DFT results

We ran PBEsol on Cr3Zr4N7 (C2/m) (uniaxial strain ε = -3% along [100]) and found that its lattice constant a is 9.390 Å, its lattice constant b is 4.460 Å, its lattice constant c is 7.028 Å, its density is 7.043 g/cm³, its mean distance to the nearest neighbour is 2.090 Å and its shortest distance from Zr to its first shell of neighbours is 2.165 Å.

When V2MnO4 (Fd-3m) is calculated with r2SCAN, the volume is 10.9 Å³/atom. Experimentally, it has a volume of 11.04 Å³/atom (diffraction).

When PdK2C2 (P-3m1) is calculated with PBEsol, the static dielectric constant is 11.3.

When MoPdTe4 (P2/m) (constrained to the PtMoTe4 lattice) is calculated with optB88-vdW, the density of states within about 0.2 eV of the Fermi level is 0.762 states/eV per atom.

We ran PBE on berlinite-type boron phosphate and found that its density is 2.927 g/cm³, its mean distance to the nearest neighbour is 1.483 Å, its lattice constant a is 4.547 Å, its lattice constant c is 10.06 Å and its mean distance from the B site to its 4 nearest neighbours is 1.473 Å. Experiment gives BPO4 (P3121) a density of 3.05 g/cm³ (high-pressure trigonal, quartz form, experimental density) and a = 4.47, c = 9.93 Å (low-quartz, prepared under high pressure).

We ran PBE on VTaO5 (Pmc2_1) (constrained to the TaNbO5 lattice) and found that its mean distance to the nearest neighbour is 1.798 Å and its mean distance from the V site to its 5 nearest neighbours is 1.832 Å.

We ran PBE+D3(BJ) on antimony trisulfide (R-3m) (-1.5% isotropic strain within the (0001) plane) and found that its lattice constant a is 3.824 Å, its lattice constant c is 27.62 Å, its density is 4.837 g/cm³, its mean distance to the nearest neighbour is 2.693 Å, its shortest distance from S to its first shell of neighbours is 2.652 Å and its longest distance from S to its first shell of neighbours is 2.860 Å. Experimentally, unstrained Sb2S3 (black, Pnma) has a density of 4.6 g/cm³ (298 K).

We ran r2SCAN on aluminum nitride (+2.4% isotropic strain within the (0001) plane) and found that its static dielectric constant is 8.6. As measured, unstrained AlN (wurtzite, P63mc) has a static permittivity of 9.14 (300 K, reflectivity).

When Mn2Pd3Ni3 (P-4m2) is calculated with PBE, the lattice constant a is 3.751 Å, the lattice constant c is 7.568 Å, the density is 9.440 g/cm³ and the mean distance to the nearest neighbour is 2.616 Å.

We ran AM05 on FeLiK2F6 (P-3m1) (remark: doubtful) and found that its hole mass (harmonic mean over directions) is 8.176 m_e.

We ran PET-OMat-S (machine-learned potential) on Nb5TaN6 (R32) (under 3 GPa pressure) and found that its volume is 11.0 Å³/atom.

We ran PET-OMat-S (machine-learned potential) on Ru4Ge3C (R3) (uniaxial strain ε = +1.5% along [0001]) and found that its lowest optical phonon at the zone centre (negative if imaginary) is 121.3 cm⁻¹.